Ga2AlAs3 [P63mc], In substituting for Ga (site 2 of 2), 1 in 12 by r²SCAN => calculated largest energy gap near the Fermi level 1.122 eV, calculated electronic gap between occupied and empty levels 1.122 eV
ordered AlP₀.₅As₀.₅ [R3m] by GGA-PBE => calculated largest energy gap near the Fermi level 1.363 eV, calculated electronic gap between occupied and empty levels 1.363 eV
ordered Mg₀.₃₇₅Zn₀.₆₂₅O [Cm], substitutional aluminum on the zinc site (site 2 of 4), sublattice concentration 1/10 by LDA => calculated largest energy gap near the Fermi level 1.719 eV, calculated electronic gap between occupied and empty levels 0.000 eV
Cd₂STe₂Zn [P3m1], neutral tellurium on the cadmium site (next to 3 S and 1 Te), 24-atom host supercell by HSE06@PBE => calculated largest energy gap near the Fermi level 1.065 eV, calculated electronic gap between occupied and empty levels 1.065 eV
ordered W₀.₅Mo₀.₅SSe [P3m1], substitutional bismuth on the sulfur site (next to 3 W), (0001)-oriented, in-plane biaxial strain of +1.5%, 1 of 8 sites doped by WC (remark: doubtful: the moment doesn't fit the electron count, so bands are partly filled on this k-mesh) => calculated largest energy gap near the Fermi level 0.489 eV, calculated electronic gap between occupied and empty levels 0.000 eV; vs expt.: W0.5Mo0.5SSe (alloy, P63/mmc): optical gap 1.74 eV (nanostructure, UV-Vis absorbance)
BeMg₂S₂Se [P3m1] by MS2 => calculated largest energy gap near the Fermi level 3.178 eV, calculated electronic gap between occupied and empty levels 3.178 eV
NaGaSi2O6 [C2/c], Zn substituting for Ga, 1 in 4 by GGA-PBEsol => calculated largest energy gap near the Fermi level 4.262 eV, calculated electronic gap between occupied and empty levels 0.000 eV
Al₂GaP₃ [Cm] by GGA-PBE => calculated largest energy gap near the Fermi level 1.669 eV, calculated electronic gap between occupied and empty levels 1.669 eV